Compound & Symmetry & System & Functional & Remark & Result & experiment \\
\hline
Cu11 Ir1 & C2/m, monoclinic & - & DFT-r2SCAN & - & V/N 11.7 Å^3/atom & - \\
Al3 Co1 Ni2 Ru2 & R3m, rhombohedral & - & DFT-PBEsol & - & average DOS within approximately ±0.2 eV of the Fermi level 0.761 states/eV per atom; spin polarization near the Fermi level -48.40 %; largest single-site spin moment (m$_{max}$) 1.675 Bohr magnetons & - \\
Cl1 F1 Yb1 & P4/nmm, tetragonal & pressurized to 12 GPa & DFT-r2SCAN & - & hole effective mass m$_{h}$* harmonically averaged over directions 1.016 m₀; median ħω of optical transitions 11.69 eV & - \\
Cs1 F5 Fr1 Mn1 & Pmmm, orthorhombic & - & DFT-HSE06 & - & ΔH$_{f}$ -2.88 eV atom⁻¹ & - \\
Ge2 Mn2 U1 & I4/mmm, tetragonal & +2.4% biaxial strain parallel to (001) & DFT-r2SCAN & - & average DOS within approximately ±0.2 eV of the Fermi level 0.698 states/eV per atom; spin polarization near the Fermi level -8.01 %; largest single-site spin moment (m$_{max}$) 3.789 Bohr magnetons & - \\
As1 U1 & P6$_{3}$/mmc, hexagonal & B4-type starting model & r²SCAN+SOC & doubtful: it includes the strain energy of another functional's geometry & total energy with respect to the Pm$\bar{3}$m structure 133.8 meV/atom & - \\
Ca2 O4 V1 & Pbam, orthorhombic & spin-restricted & r²SCAN+SOC & doubtful: the run may have ended in a false, metastable or unconverged electronic or spin state & relative energy vs. FM start 36.39 meV per V atom & - \\
Br6 Ir1 Na2 & Fm$\bar{3}$m, cubic & - & HSE12s & - & average DOS within approximately ±0.2 eV of the Fermi level 0.845 states/eV per atom & - \\
Fe1 Ge1 Mn1 Rh1 & F$\bar{4}$3m, cubic & - & DFT-PBEsol & - & B$_{0}$ 230 GPa & - \\
Li1 Pt1 & Pmmn, orthorhombic & - & SevenNet-l3i5 (machine-learned potential) & - & ΔH$_{f}$ -0.43 eV atom⁻¹ & - \\
Cr1 Hf4 Ti1 & Amm2, orthorhombic & - & r²SCAN+rVV10 & doubtful: it includes the strain energy of another functional's geometry & ΔH$_{f}$ 0.16 eV atom⁻¹ & - \\
Ag1 C2 N3 & Pnma, orthorhombic & -3% biaxial strain parallel to (001) & DFT-r2SCAN & - & V/N 14.3 Å^3/atom & unstrained Ag1 C2 N3 (Pnma): volume 14.53 Å³/atom (diffraction) \\
Al1 As5 B2 Ga2 & R3m, rhombohedral & - & DFT-r2SCAN & - & V/N 19.1 Å^3/atom & - \\
RbHg2ScTe4 & I222 & +1.5% shear strain between [010] and [100] & MACE-MPA-0 (machine-learned potential) & - & elastic strain energy 0.258 meV/atom; shear stress τ 0.128 GPa & - \\
Nb1 Ti1 Zn4 & F$\bar{4}$3m, cubic & -4.5% biaxial strain parallel to (001) & DFT-HSE06 & - & average DOS within approximately ±0.2 eV of the Fermi level 0.551 states/eV per atom & - \\
Fr2P3 & Fmmm & - & TM & doubtful: it includes the strain energy of another functional's geometry & ΔH$_{f}$ -0.47 eV atom⁻¹ & - \\
Bi2CF2 & P-3m1 & - & vdW-DF-cx & - & V/N 16.7 Å^3/atom & - \\
Al4 As5 Ga1 & I$\bar{4}$m2, tetragonal & - & DFT-HSE06 & - & theoretical minimum direct energy gap 2.162 eV; hole effective mass m$_{h}$* harmonically averaged over directions 0.234 m₀ & - \\
O1 Rb1 S2 V2 & P4/mmm, tetragonal & in the unit cell of CsV$_{2}$S$_{2}$O & DFT-r2SCAN & - & polycrystalline shear wave velocity 2.912 km/s; θ$_{D}$^el 354.5 K & - \\
Cu1 Ni1 Y1 Zn1 & R3m, rhombohedral & uniaxial strain ε = -1% along [11$\bar{2}$0] & DFT-r2SCAN & - & average DOS within approximately ±0.2 eV of the Fermi level 0.542 states/eV per atom; average band velocity magnitude at E$_{F}$ 5.452 10⁵ m/s; elastic strain energy 0.615 meV/atom; σ (uniaxial, tension positive) -1.227 GPa & - \\
ilmenite-type ZnGeO3 & R-3 & - & DFT-HSE06 & - & V/N 9.9 Å^3/atom & - \\
AuInGeS4 & I-4 & same cell size and shape as AgInGeS4 & DFT-HSE06 & - & theoretical minimum direct energy gap 2.135 eV & - \\
Au6 Hf1 Mn1 & C2/m, monoclinic & - & DFT-r2SCAN & - & average DOS within approximately ±0.2 eV of the Fermi level 0.340 states/eV per atom; spin polarization near the Fermi level -8.86 %; largest single-site spin moment (m$_{max}$) 4.448 Bohr magnetons & - \\
Ge1 Re8 & I4/mmm, tetragonal & - & DFT-PBEsol & - & ΔH$_{f}$ 0.11 eV atom⁻¹ & - \\
As2 Ge1 Mg2 P2 Si1 & P1, triclinic & P1 configuration, 58% heteroatomic pairs & PET-OMat-S+D3(BJ) (machine-learned potential) & - & V/N 22.4 Å^3/atom & - \\
Au8Pb2Sb & C2/m & - & DFT-r2SCAN & - & theoretical electronic band gap 0.00 eV & - \\
ZrGeO4 & P4/nbm & +2% biaxial strain in the (001) plane & AK13 & doubtful & hole effective mass m$_{h}$* harmonically averaged over directions 1.310 m₀ & - \\
Bi2 Ca1 Nb1 O6 & R3, rhombohedral & - & DFT-PBEsol & - & V/N 14.1 Å^3/atom & - \\
Cu2 O2 Sr1 & I4$_{1}$/amd, tetragonal & - & DFT-PBEsol & - & V/N 14.4 Å^3/atom & - \\
Hf1 Mn4 W1 & F$\bar{4}$3m, cubic & in the unit cell of TiWMn$_{4}$ & DFT-PBEsol & - & average DOS within approximately ±0.2 eV of the Fermi level 1.496 states/eV per atom & - \\
Al4 In1 P1 Sb4 & I$\bar{4}$, tetragonal & pressurized to 1 GPa & TASK & - & electron effective mass 0.30 m₀ & - \\
1T-TaSe2 & P-3m1 & - & DFT (LDA) & - & B$_{0}$ 59 GPa & TaSe2 (phase not stated): bulk modulus 44 GPa \\